We ran DFT (PBEsol) on In₄PNSb₂ (space group Amm2, #38) and found that its min. optical phonon freq. at Γ (imag. as negative) is 30.82 cm-1.
We ran DFT (PBEsol) on Al₃B₂As₅ (space group Imm2, #44) (-3% equibiaxial strain in (100)) (remark: without LO-TO splitting) and found that its maximum zone-center phonon frequency (no LO-TO splitting) is 658 cm-1.
When Ba₃Y₂S₆ (space group I4/mmm, #139) is calculated with r²SCAN+D3(BJ) (remark: without LO-TO splitting), the maximum zone-center phonon frequency (no LO-TO splitting) is 375 cm-1.
When ordered Ba₀.₅Sr₀.₅Zn₂ (space group Imm2, #44) is calculated with TM, the electronic density of states near the Fermi level (within about 0.2 eV) is 0.621 states/eV per atom.
When ordered Ga₀.₅Al₀.₅P (space group P4̄m2, #115) (+2.25% shear deformation between [100] and [001]) is calculated with r2SCAN meta-GGA, the strain energy Es is 2.229 meV per atom and the τ is 1.570 GPa.
When ordered BaS₀.₈Se₀.₂ (space group C2/m, #12) is calculated with r2SCAN meta-GGA, the computed band gap is 2.5 eV.
When ordered Si₀.₅Ge₀.₅ (space group R3̄m, #166) is calculated with r2SCAN meta-GGA (remark: without LO-TO splitting), the maximum zone-center phonon frequency (no LO-TO splitting) is 490 cm-1. When Si0.5Ge0.5 (diamond-type random alloy, Fd-3m) is measured, the highest zone-centre phonon is 490 cm⁻¹ (film, 300 K, Raman scattering).
When Cu₂In (space group C2/c, #15) (+1.2% equibiaxial strain in (010)) is calculated with r²SCAN+SOC, the electronic density of states near the Fermi level (within about 0.2 eV) is 0.270 states/eV per atom, the strain energy Es is 2.145 meV per atom and the mean biaxial stress (tension positive) is 1.754 GPa.
We ran GFN1-xTB (tight binding) on columbium (-2% equibiaxial strain in (001)) and found that its V/N is 19 Å³/atom. Experiment gives unstrained Nb (Im-3m) a volume of 18.07 Å³/atom (diffraction).
We ran MACE-MPA-0 (machine-learned potential) on Y₃NiIn₂Al₃ (space group P6̄2m, #189) and found that its GH is 42.92 GPa, its Young's modulus (Voigt–Reuss–Hill average) is 108.0 GPa, its elastic constant C11 is 112.6 GPa, its elastic constant C12 is 44.56 GPa, its elastic constant C13 is 59.21 GPa and its elastic constant C33 is 123.4 GPa.
We ran DFT (PBEsol) on ScPdGaAl₄ (space group P4/mmm, #123) and found that its ΔEf is -0.5 eV atom⁻¹.
When NaCl-type chromium monocarbide is calculated with r²SCAN-L, the electronic density of states near the Fermi level (within about 0.2 eV) is 0.653 states/eV per atom, the Fermi velocity averaged over the Fermi surface is 2.401 10⁵ m/s, the spin polarisation of the electronic states near the Fermi level is 71.14 % and the highest spin magnetic moment among all atomic sites is 2.023 Bohr magnetons.
We ran DFT (PBEsol) on Sc₂S₂Te (space group Immm, #71) (+4.5% equibiaxial strain in (100)) (remark: doubtful) and found that its average ε∞ is 10.62 and its polarization-averaged long-wavelength refractive index is 3.260.
We ran HSE06 hybrid DFT on LuAgOS (space group Cmme, #67) and found that its V/N is 17 Å³/atom.
We ran HSE06 hybrid DFT on ordered In₀.₂₅Al₀.₇₅P₀.₅Sb₀.₅ (space group P4̄m2, #115) and found that its min. optical phonon freq. at Γ (imag. as negative) is 61.69 cm-1.
We ran r2SCAN meta-GGA on lanthanum disulphide (space group C2/m, #12) and found that its computed Eg (direct) is 2.715 eV.
When TaNbMn (space group Imma, #74) (constrained to the TaVMn lattice) is calculated with HSE12 (remark: doubtful: it relaxed to a cell whose proportions differ from the given one's by over 8%), the computed band gap is 0.0 eV.
We ran DFT (PBEsol) on CuAgCdSnS₂Te₂ (space group C2, #5) and found that its compression modulus is 55 GPa.
When wurtzite gallium monoarsenide (space group P6₃mc, #186) is calculated with r2SCAN meta-GGA, the Debye temperature (elastic) is 346.7 K. When GaAs (cubic, F-43m) is measured, the Debye temperature is 344 K.
When YZn₃P₃ (space group P6₃/mmc, #194) is calculated with HSE06 hybrid DFT, the a-axis length is 3.991 angstrom, the unit-cell parameter c is 19.88 angstrom, the density is 4.578 g cm⁻³ and the avg. NN distance rNN is 2.459 angstrom.
When ordered ZnSnAs₁.₅Sb₀.₅ (space group C2, #5) ((001) biaxial strain, ε∥ = -2.4%, ε⊥ = 0) is calculated with r2SCAN meta-GGA, the strain energy Es is 13.92 meV per atom and the mean biaxial stress (tension positive) is -3.667 GPa.
When ordered Hf₁.₅Zr₀.₅NS (space group P3m1, #156) (constrained to the Hf₃ZrC₂S₂ lattice) is calculated with WC, the electronic density of states near the Fermi level (within about 0.2 eV) is 0.419 states/eV per atom.
When ordered CsLiSe₀.₅Te₀.₅ (space group P4mm, #99) is calculated with AM05, the V/N is 32 Å³/atom.
We ran HSE06 hybrid DFT on Sc₂CuAl₃ (space group P6̄m2, #187) and found that its ΔEf is -0.5 eV atom⁻¹.